First-principles data

* CaZnF4 (I41/a): DFT-PBEsol calculated min. direct gap 5.231 eV
* Mg2Hg2ZnS5 (R3m): DFT-HSE06 calculated min. direct gap 1.492 eV, mh* (harmonic average over directions) 0.431 mₑ
* CdGa4P4Se (R3m), +1% uniaxial deformation along [0001]: evGW@r2SCAN calculated min. direct gap 2.347 eV
* Sn3S4Se2 (C2/m), -4.5% uniaxial deformation along [010], cell otherwise fixed: mBEEF calculated min. direct gap 1.439 eV
* Y2H2SeS3 (Pm), +0.75% uniaxial strain along [010]: r2SCAN+D3(BJ) calculated min. direct gap 2.730 eV
* InAl2N3 (P-3m1): DFT (LDA) calculated min. direct gap 3.023 eV
* Y6MoO12 (R-3), +3% uniaxial deformation along [11-20]: HSEsol calculated min. direct gap 3.678 eV
* wurtzite ZnTe (P63mc): GW (G0W0 from r2SCAN) calculated min. direct gap 2.525 eV [measured: ZnTe (P63mc): band gap = 2.3 eV (nanostructure, micro-photoluminescence of single nanowires at room temperature)]
* Be2Cd2STe3 (P-4m2): DD-RSH-CAM calculated min. direct gap 2.046 eV
* InGa2PAs2 (Imm2): r2SCAN+D3(BJ) calculated min. direct gap 0.751 eV
* GaAl2N3 (Immm), pressurized to 4 GPa: DFT-PBEsol calculated min. direct gap 2.926 eV [measured: GaAl2N3 (alloy, P63mc): band gap = 4.87 eV (film, optical transmittance and reflectance)]
* anatase TiO2 (I41/amd), shear strain of +1.5% between the [001] and [100] directions: DD-r2SCANH calculated min. direct gap 4.293 eV [measured: unstrained TiO2 (anatase, I41/amd): smallest direct gap = 3.5 eV]
* 3R-MoSe2, +1.5% uniaxial deformation along [1-100]: HSE06+D3 calculated min. direct gap 1.920 eV, strain energy 2.400 meV/atom, stress along the uniaxial loading direction (positive for tension) 2.618 GPa [measured: unstrained MoSe2 (P63/mmc): smallest direct gap = 1.54 eV (spectroscopic ellipsometry)]
* NaAuCdSiS2Se2 (P1): r2SCAN+D3(BJ) calculated min. direct gap 2.286 eV
* YVO4 (Cmcm): DFT-HSE06 calculated min. direct gap 4.889 eV [measured: YVO4 (zircon, I41/amd): band gap = 3.8 eV (single crystal, optical absorption and reflectance)]
* HgP2 (Pna21), +1.5% uniaxial deformation along [001], cell otherwise fixed: optB88-vdW calculated min. direct gap 1.301 eV